TiCu (Pmma); HSE (remark: doubtful: it relaxed to a cell whose proportions differ from the given one's by over 8%); formation energy: -0.07 eV per atom [expt.: TiCu (P4/nmm): formation enthalpy = -22.25 kJ/mol (calorimetry)]